1. C40 niobium disilicide: r2SCAN+rVV10 (remark: doubtful: it includes the strain energy of another functional's geometry) formation energy -0.55 eV/atom; vs lab value: formation enthalpy -161 kJ/mol (give or take 0.017, at 298 K)
2. Co2PtNi (space group #139): PET-OMat-S (machine-learned potential) formation energy -0.07 eV/atom